Calculated properties

With rSCAN, we obtain for Ti3Au5 intermetallic (P4/mmm) a reflectance at 589 nm of 49.03 %, a refractive index at 589 nm of 3.345, an extinction coefficient at 589 nm of 2.715, a refractive index at 193 nm of 1.391 and an extinction coefficient at 193 nm of 2.631. Calculations on Zr2CoNiSi2 (C2/m) with r²SCAN+SOC yield a density of states within about 0.2 eV of the Fermi level of 0.534 states/eV per atom. Calculations on BiAs2Te3 (P-3m1) with rev-vdW-DF2 yield a volume of 29.2 Å³ per atom. Calculations on C6H6N2OS2 (P21) (at 2 GPa) with HSE06+D3(BJ) yield a volume of 10.1 Å³ per atom. In experiments on C6H6N2OS2 (P21) at ambient pressure, the volume is 11.79 Å³/atom (203 K, diffraction).